At the DFT (r2SCAN) level, ordered Ga0.6Al0.4N (space group R3m, rhombohedral) (under biaxial strain of +0.75% in the (0001) plane) shows a cell parameter a of 3.171 angstrom, a lattice parameter c of 38.45 angstrom, a theoretical density of 4.957 g/cc, a mean distance to the closest neighbouring atom of 1.921 angstrom, a shortest Ga–X distance (X in the first shell) of 1.944 angstrom and a longest Ga bond length in the first coordination shell of 1.965 angstrom.

According to PBE+D3(BJ), β-PdBi2 (uniaxially strained by -2.4% along [110]) has a cell parameter a of 3.350 angstrom, a lattice parameter c of 12.81 angstrom, a theoretical density of 12.12 g/cc, a mean distance to the closest neighbouring atom of 2.934 angstrom, a shortest Bi–X distance (X in the first shell) of 2.934 angstrom and a longest Bi bond length in the first coordination shell of 2.998 angstrom. As measured, unstrained PdBi2 (I4/mmm) has a = 3.37, c = 12.96 Å (powder X-ray diffraction). As measured, unstrained PdBi2 (β, I4/mmm) has a density of 11.87 g/cm³ (X-ray density).